crystal, space group, system, functional, remark, result, observed
ScPd2Sb, I4/mmm, -, r²SCAN, -, mean atomic volume 18 Å^3/atom, -
VMo, "Pm-3m, #221", -, HSE, -, stiffness matrix element C44 18.29 GPa; ν (Hill average) 0.417; polycrystalline longitudinal sound velocity 5.980 km s⁻¹; S-wave velocity of the polycrystalline material 2.253 km s⁻¹; Debye temperature derived from elastic moduli 315.3 K, -
HfZnIn2, "P4/mmm, #123", -, GGA-PBEsol, -, heat of formation -0.2 eV per atom, -
KNaCdSnS4, "I-4, #82", -, HSE, -, heat of formation -0.9 eV per atom, -
Ba3Sc4O9, "R-3, #148", -, SOGGA, doubtful: the cell's symmetry or starting geometry may have kept it from a lower structure, average high-frequency dielectric constant 4.796, -
TaRuRhAl, "I-4m2, #119", -, optB88-vdW, -, electronic density of states near the Fermi level (within about 0.2 eV) 0.341 states/eV per atom; average Fermi velocity 5.464 10⁵ m/s, -
InGaTe2, "P4/mmm, #123", at 6 GPa, r²SCAN, -, electronic density of states near the Fermi level (within about 0.2 eV) 0.404 states/eV per atom; ħω_p (directional average) 6.375 eV; intraband plasma frequency ωp (E ∥ ab) 6.331 eV; Drude plasma energy ħω_p along the c axis 6.462 eV; ρ0λ averaged over transport directions 12.79 10⁻¹⁶ Ω m²; resistivity–mean free path product in the basal plane 12.96 10⁻¹⁶ Ω m², -
Sb2S2Se, "R-3m, #166", -0.75% biaxial strain parallel to (0001), HSE06+D3, -, calculated smallest direct gap 1.035 eV; half-trace of the in-plane stress tensor (compression negative) -0.853 GPa, "Sb2S2Se (alloy, Pnma): band gap 1.42 eV (film, optical transmission)"